{"formula": "BiSbSTe₂", "sg": "#1", "xc": "rev-vdW-DF2", "calculated largest eigenvalue gap in the neighborhood of the Fermi level [eV]": 0.543, "calculated electronic gap between occupied and empty levels [eV]": 0.543}
{"formula": "Ga₆InAs₃Sb₄", "sg": "#44", "case": "neutral Ga vacancy (site 4 of 6), 28-atom supercell", "xc": "r2SCAN", "calculated largest eigenvalue gap in the neighborhood of the Fermi level [eV]": 0.233, "calculated electronic gap between occupied and empty levels [eV]": 0.000}
{"formula": "stannite CdCu₂GeS₄", "case": "neutral Cu on the Cd site, 32-atom supercell", "xc": "MS0", "calculated largest eigenvalue gap in the neighborhood of the Fermi level [eV]": 0.754, "calculated electronic gap between occupied and empty levels [eV]": 0.000, "observed": "undoped CdCu2GeS4 (orthorhombic wurtzite-like, Pmn21): band gap = 2.05 eV (quoted from earlier experiment)"}
{"formula": "CsLi2Sb", "sg": "Pmmn", "case": "Sn substituting for Sb, 1 in 8", "xc": "HSE06", "calculated largest eigenvalue gap in the neighborhood of the Fermi level [eV]": 0.567, "calculated electronic gap between occupied and empty levels [eV]": 0.421, "cell spin magnetic moment [μB]": 1, "maximum spin magnetic moment on a single atom [μB]": 0.249}
{"formula": "BaO₃", "sg": "#41", "xc": "r2SCAN+D3(BJ)", "calculated largest eigenvalue gap in the neighborhood of the Fermi level [eV]": 2.956, "calculated electronic gap between occupied and empty levels [eV]": 2.956}
{"formula": "AlIn₃Sc₄N₈", "sg": "#6", "case": "neutral Al on the In site (site 1 of 3), 32-atom supercell", "xc": "DD-RSH-CAM", "calculated largest eigenvalue gap in the neighborhood of the Fermi level [eV]": 2.565, "calculated electronic gap between occupied and empty levels [eV]": 2.565}
{"formula": "K2NiF4-type ZrBa₂O₄", "case": "substitutional Zn on the Zr site, 1 out of 5", "xc": "r2SCAN+D3(BJ)-ATM", "calculated largest eigenvalue gap in the neighborhood of the Fermi level [eV]": 3.539, "calculated electronic gap between occupied and empty levels [eV]": 0.000}
{"formula": "Bi₃Sc₂SbTe₉", "sg": "#1", "case": "neutral Bi vacancy (site 1 of 3), 30-atom supercell", "xc": "HLE16", "calculated largest eigenvalue gap in the neighborhood of the Fermi level [eV]": 0.679, "calculated electronic gap between occupied and empty levels [eV]": 0.000}
{"formula": "Ga₃InN₄", "sg": "#160", "case": "substitutional Ge on the In site, 1 out of 4", "xc": "r2SCAN", "calculated largest eigenvalue gap in the neighborhood of the Fermi level [eV]": 1.284, "calculated electronic gap between occupied and empty levels [eV]": 0.000, "observed": "Ga3InN4 (alloy, P63mc): band gap = 2.55 eV (film, 105 nm, 295 K, optical transmission)"}
{"formula": "Mo₁₂S₁₅Br", "sg": "#146", "xc": "PBEsol", "calculated largest eigenvalue gap in the neighborhood of the Fermi level [eV]": 0.321, "calculated electronic gap between occupied and empty levels [eV]": 0.000}
{"formula": "TiHfSe₄", "sg": "#164", "xc": "HSE06+D3(BJ)", "calculated largest eigenvalue gap in the neighborhood of the Fermi level [eV]": 0.234, "calculated electronic gap between occupied and empty levels [eV]": 0.234}
{"formula": "B₃N₂P", "sg": "#21", "xc": "TASK", "calculated largest eigenvalue gap in the neighborhood of the Fermi level [eV]": 1.834, "calculated electronic gap between occupied and empty levels [eV]": 1.834}
{"formula": "Hg₂As₃Br", "sg": "#15", "xc": "HSE06", "calculated largest eigenvalue gap in the neighborhood of the Fermi level [eV]": 1.487, "calculated electronic gap between occupied and empty levels [eV]": 1.487}
{"formula": "NiLi₂O₃", "sg": "#12", "case": "substitutional Pt on the Ni site, 1 out of 8", "xc": "RS-DDH", "calculated largest eigenvalue gap in the neighborhood of the Fermi level [eV]": 2.378, "calculated electronic gap between occupied and empty levels [eV]": 2.378}
{"formula": "Zn₅Hg₃S₆Se₂", "sg": "#156", "case": "neutral Se vacancy (site 1 of 2), 48-atom supercell", "xc": "PBEsol", "calculated largest eigenvalue gap in the neighborhood of the Fermi level [eV]": 0.350, "calculated electronic gap between occupied and empty levels [eV]": 0.350}
{"formula": "CdZrF6", "sg": "Fm-3m", "xc": "HSE06", "calculated largest eigenvalue gap in the neighborhood of the Fermi level [eV]": 8.200, "calculated electronic gap between occupied and empty levels [eV]": 8.200}
{"formula": "Fr2NaTlCl6", "sg": "Fm-3m", "xc": "HSE06", "remark": "doubtful", "calculated largest eigenvalue gap in the neighborhood of the Fermi level [eV]": 3.109}
{"formula": "Ca₄NBiSe", "sg": "#63", "case": "substitutional Sn on the Bi site, 1 out of 4", "xc": "HISS", "calculated largest eigenvalue gap in the neighborhood of the Fermi level [eV]": 1.083, "calculated electronic gap between occupied and empty levels [eV]": 0.000, "cell spin magnetic moment [μB]": 1, "maximum spin magnetic moment on a single atom [μB]": 0.319}
{"formula": "AuRbCl₄", "sg": "#15", "xc": "PBEsol", "calculated largest eigenvalue gap in the neighborhood of the Fermi level [eV]": 2.007, "calculated electronic gap between occupied and empty levels [eV]": 2.007, "observed": "optical gap = 2.37 eV (layered ABX4 type, monoclinic, powder absorption spectroscopy)"}
{"formula": "c-Zr₃N₄", "sg": "#220", "xc": "HSE06", "calculated largest eigenvalue gap in the neighborhood of the Fermi level [eV]": 1.583, "calculated electronic gap between occupied and empty levels [eV]": 1.583, "observed": "band gap = 1.6 eV (cubic (c-Zr3N4))"}
{"formula": "Sn₂CdMg₃O₈", "sg": "#12", "case": "substitutional In on the Sn site, 1 out of 4", "xc": "HSE06", "calculated largest eigenvalue gap in the neighborhood of the Fermi level [eV]": 2.212, "calculated electronic gap between occupied and empty levels [eV]": 0.700, "cell spin magnetic moment [μB]": 1, "maximum spin magnetic moment on a single atom [μB]": 0.238}
{"formula": "FrTlCl3", "sg": "R-3", "case": "Cs substituting for Fr, 1 in 6", "xc": "HSE06", "remark": "doubtful", "calculated largest eigenvalue gap in the neighborhood of the Fermi level [eV]": 2.225}
{"formula": "Mg2Zn6S2Te5I", "sg": "P1", "case": "close pair", "xc": "HSE06", "remark": "doubtful", "calculated largest eigenvalue gap in the neighborhood of the Fermi level [eV]": 1.644}
{"formula": "akimotoite (MgSiO₃)", "sg": "#148", "case": "substitutional Re on the Mg site, 1 out of 14", "xc": "r2SCANh", "calculated largest eigenvalue gap in the neighborhood of the Fermi level [eV]": 3.549, "calculated electronic gap between occupied and empty levels [eV]": 1.888, "cell spin magnetic moment [μB]": 1, "observed": "undoped MgSiO3 (enstatite, Pbca): band gap = 8.8 eV (300 K, normal-incidence specular reflectance)"}
{"formula": "ZnCd₅S₃Se₃", "sg": "#146", "xc": "r2SCAN", "calculated largest eigenvalue gap in the neighborhood of the Fermi level [eV]": 1.205, "calculated electronic gap between occupied and empty levels [eV]": 1.205}
{"formula": "BiYCl₆", "sg": "#5", "case": "substitutional S on the Cl site (site 2 of 3), 1 out of 24", "xc": "optB88-vdW", "calculated largest eigenvalue gap in the neighborhood of the Fermi level [eV]": 3.080, "calculated electronic gap between occupied and empty levels [eV]": 0.568}
{"formula": "Na3Ca3AlSb4", "sg": "P63mc", "case": "Lu substituting for Ca, 1 in 12", "xc": "HSE06", "calculated largest eigenvalue gap in the neighborhood of the Fermi level [eV]": 0.671, "calculated electronic gap between occupied and empty levels [eV]": 0.000}
{"formula": "PdFr₂H₆", "sg": "#225", "xc": "PBEsol", "calculated largest eigenvalue gap in the neighborhood of the Fermi level [eV]": 3.347, "calculated electronic gap between occupied and empty levels [eV]": 3.347}
{"formula": "Cu₂SrBaS₂F₂", "sg": "#99", "case": "neutral F vacancy, 32-atom supercell", "xc": "PBEsol", "calculated largest eigenvalue gap in the neighborhood of the Fermi level [eV]": 0.824, "calculated electronic gap between occupied and empty levels [eV]": 0.000}
{"formula": "SnGeSi6", "sg": "Amm2", "case": "In substituting for Ge, 1 in 4", "xc": "HSE06", "calculated largest eigenvalue gap in the neighborhood of the Fermi level [eV]": 0.299, "calculated electronic gap between occupied and empty levels [eV]": 0.000}
{"formula": "ZrVI6", "sg": "P-31m", "case": "Se substituting for I, 1 in 18", "xc": "HSE06+D3(BJ)", "remark": "not the ground state", "calculated largest eigenvalue gap in the neighborhood of the Fermi level [eV]": 1.589, "calculated electronic gap between occupied and empty levels [eV]": 1.589, "cell spin magnetic moment [μB]": 8, "maximum spin magnetic moment on a single atom [μB]": 2.588}
{"formula": "MnLiBO₃", "sg": "#174", "case": "substitutional Pd on the Li site, 1 out of 6", "xc": "HSE06", "remark": "not the ground state; doubtful", "calculated largest eigenvalue gap in the neighborhood of the Fermi level [eV]": 2.393, "calculated electronic gap between occupied and empty levels [eV]": 2.393, "cell spin magnetic moment [μB]": 29, "maximum spin magnetic moment on a single atom [μB]": 4.574}